Q: What does HSE06@PBE give for AlIn3N4 in Pc?
A: The theoretical Eg^dir is 1.407 eV.

Task: estimate the RPBE result for HfNbN2 in P4/mmm.
Answer: atomic volume 11.5 Å^3/atom

Task: estimate the BLYP+D3(BJ) result for 2H-stannic sulfide in P-3m1 (-1.6% biaxial strain in the (0001) plane).
Answer: energy difference ΔE with respect to the unstrained lattice 4.705 meV atom⁻¹ and half-trace of the in-plane stress tensor (compression negative) -2.177 GPa

Q: What does r²SCAN give for Zr2Si3C3Sn2 in R3m?
A: The E_f is 0.47 eV/atom.

Task: estimate the GGA-PBE result for rocksalt tantalum(IV) carbide (at 3 GPa).
Answer: N(E) within ~0.2 eV of EF 0.311 states/eV per atom and mean magnitude of the group velocity on the Fermi surface 9.704 10⁵ m/s

Q: What does SCAN give for ZrTiSi2 in P21/m (remark: doubtful: it includes the strain energy of another functional's geometry)?
A: The E_f is -0.83 eV/atom.

Task: estimate the rVV10 result for WSTe in P-6m2 (remark: doubtful: the gap is so narrow that the bands may be crossed or inverted).
Answer: theoretical band-gap energy 0.02 eV

Q: What does HSEsol give for GaIn3P4 in Cm?
A: The theoretical Eg^dir is 1.167 eV.
Measurements on In0.75Ga0.25P (P63mc) find a band gap of 1.6 eV (nanostructure, 10 K, photoluminescence assigned to band-to-band emission).

Task: estimate the GGA-PBEsol result for MgSiO3 (magnesium metasilicate) in Cm (+0.75% biaxial strain in the (100) plane).
Answer: atomic volume 9.9 Å^3/atom
In the lab, unstrained MgSiO3 (Pbca) shows a volume of 10.39 Å³/atom (diffraction).

Task: estimate the rev-vdW-DF2 result for W3NbS7Se in P3m1.
Answer: atomic volume 18.6 Å^3/atom

Q: What does GGA-PBE give for PtZrSi in F-43m (-1.5% biaxial strain in the (001) plane, other dimensions held)?
A: The energy difference ΔE with respect to the unstrained lattice is 10.06 meV atom⁻¹ and the half-trace of the in-plane stress tensor (compression negative) is -5.525 GPa.

Q: What does GGA-PBE give for Ge5SSeTe3 in I4mm?
A: The E_f is -0.10 eV/atom.

Q: What does GGA-PBEsol give for Sc3GaN4 in Pmmm (remark: without LO-TO splitting)?
A: The maximum zone-center phonon frequency (no LO-TO splitting) is 647 1/cm.

Q: What does HSE give for SnGeSeTe in Pm?
A: The theoretical Eg^dir is 1.055 eV.

Q: What does SevenNet-l3i5 (machine-learned potential) give for Cu3Al2 in R-3m?
A: The atomic volume is 13.4 Å^3/atom.

Q: What does GGA-PBEsol give for Ta3WSi2Ge2 in Pm?
A: The theoretical band-gap energy is 0.00 eV.

Task: estimate the MACE-MPA-0 (machine-learned potential) result for AlB3N4 in R3m (at 3 GPa).
Answer: atomic volume 7.0 Å^3/atom

Q: What does GGA-PBEsol give for NbTaN2 in Pmm2?
A: The lattice constant a is 2.863 Å, the b-axis lattice constant is 2.930 Å, the unit-cell edge length c is 5.072 Å, the density is 11.78 g/cm3, the average nearest-neighbor distance ⟨dNN⟩ is 2.207 Å and the minimum first-shell distance around N is 2.198 Å.

Task: estimate the MACE-MPA-0+D3(BJ) (machine-learned potential) result for brucite MgH2O2 (+4.5% shear strain between [0001] and [1-100]) (remark: without LO-TO splitting).
Answer: maximum zone-center phonon frequency (no LO-TO splitting) 3758 1/cm
As measured, unstrained MgH2O2 (brucite, P-3m1) has a highest zone-centre phonon of 3697 cm⁻¹ (powder, FTIR).

Task: estimate the GGA-PBEsol result for Ti2CaBaO6 in R3m.
Answer: E_f -3.20 eV/atom

Task: estimate the GGA-PBE result for scrutinyite-type tin(IV) oxide.
Answer: atomic volume 12.4 Å^3/atom
Experimentally, SnO2 (P42/mnm) has a volume of 11.91 Å³/atom (diffraction).

Task: estimate the GGA-PBE result for In6Fe4Ho in I-42m.
Answer: atomic volume 20.6 Å^3/atom

Q: What does revPBE give for an ultrathin sheet of WSe2 (tungsten(IV) selenide) (on the lattice of TiSe2)?
A: The N(E) within ~0.2 eV of EF is 0.457 states/eV per atom.

Q: What does PBE+D3(BJ) give for Ag5CuSn2 in Pm (+2.25% shear strain between [001] and [010])?
A: The N(E) within ~0.2 eV of EF is 0.257 states/eV per atom.

Q: What does LDA give for GeSiN2O in Cm?
A: The theoretical Eg^dir is 3.382 eV.

Task: estimate the GGA-PBE result for GeZn2O3 in P6_3mc.
Answer: hole conductivity effective mass (directional harmonic mean) 2.957 m0

Q: What does r²SCAN+rVV10 give for Sn3GeSe4 in Pm (-1% biaxial strain in the (001) plane)?
A: The lattice constant a is 4.529 Å, the b-axis lattice constant is 4.003 Å, the unit-cell edge length c is 11.44 Å, the density is 5.961 g/cm3, the average nearest-neighbor distance ⟨dNN⟩ is 2.680 Å and the minimum first-shell distance around Sn is 2.734 Å.

Task: estimate the PBE+D3 result for Al2PAs in P-4m2 (-1.2% biaxial strain in the (001) plane).
Answer: theoretical band-gap energy 1.29 eV

Task: estimate the AM05 result for InSc2N3 in Immm (-2.4% uniaxial strain along [100]).
Answer: electron effective mass m* 0.40 m0

Task: estimate the SCAN result for MgPb3 in P-6m2.
Answer: theoretical band-gap energy 0.00 eV

Task: estimate the r²SCAN result for K4CdP2 in R-3m.
Answer: theoretical Eg^dir 1.257 eV

Q: What does MACE-MPA-0 (machine-learned potential) give for Eu3O2S in P-3m1 (remark: without LO-TO splitting)?
A: The maximum zone-center phonon frequency (no LO-TO splitting) is 283 1/cm.